How well do first-principles methods describe Na15Sn4 (I-43d)?

Volume
- calculated, r2SCAN meta-GGA: 29.35 Å³/atom
- experiment: 29.85 Å³/atom (diffraction)